Calculated properties

1. WOF₄ [P1̄, No. 2], scheme: MBD-FI, parts: molecules: PBE+MBD-FI atomic volume (PBE+MBD-FI) 16.24 Å³ per atom, lattice energy calculated with PBE and the MBD-FI dispersion correction 64.1 kJ mol⁻¹; vs lab value: WOF4 (C2/m): volume 14.86 Å³/atom (diffraction)